## wurtzite AlAs [No. 186]
DFT-PBEsol results
bulk modulus B: 72 GPa
measured: AlAs (zincblende, F-43m): bulk modulus = 77 GPa

## Al2InGaO6 [P-6m2]
DFT-PBEsol results
remark: doubtful
hole eff. mass (directional harmonic avg.): 1.834 m₀

## molybdenum iron aluminum germanide Mo3Fe3AlGe [No. 6], +1.6% biaxial strain in the (010) plane
DFT-PBE results
unit-cell parameter a: 5.450 Å
cell parameter along the b axis: 4.360 Å
unit-cell edge length c: 5.503 Å
D_calc: 8.090 g/cm3
average nearest-neighbor distance: 2.606 Å
shortest bond length from Fe to its first coordination sphere: 2.548 Å

## anatase HfO2
MACE-MPA-0+D3(BJ) (machine-learned potential) results
Debye temperature (elastic): 325.8 K
measured: HfO2 (P21/c): Debye temperature = 484 K (polycrystal, from elastic constants, from sonic-resonance elastic moduli)

## Ge3C [P-4m2]
DFT-r2SCAN results
average DOS within approximately ±0.2 eV of the Fermi level: 0.058 states/eV per atom
isotropic shear modulus μ (Hill approximation): 76.99 GPa
isotropic Young's modulus in the Voigt–Reuss–Hill (VRH) scheme: 186.1 GPa
C11: 204.2 GPa
C12: 46.86 GPa
C13: 63.88 GPa

## CoNiIn [P3m1], +2% biaxial strain in the (0001) plane
DFT (LDA) results
net spin moment: 0.4 Bohr magnetons per atom

## Sc3BPb [Pm-3m], +1.5% shear strain between [110] and [001]
rSCAN results
calculated energy band gap: 0.0 eV

## Sr2TiZrO6 [P4/mcc]
SevenNet-l3i5 (machine-learned potential) results
E_form: -3.2 eV atom⁻¹

## hafnium titanium selenide HfTiSe4, ultrathin sheet, +1% uniaxial strain along a shortest lattice vector
DFT (LDA) results
energy difference ΔE with respect to the unstrained lattice: 0.844 meV per atom
uniaxial stress as force per unit width (positive for tension): 0.718 N/m

## scandium gallium nitride ScGa2N3 [No. 44]
DFT-r2SCAN results
CBM effective mass: 0.31 m₀

## MgCu2-type LaAl2
DFT-PBEsol results
V/N: 22 Å³ per atom

## barium bismuth oxide BaBiO3 [No. 14], on the lattice of SrBiO3
MS2 results
calculated direct band gap: 1.236 eV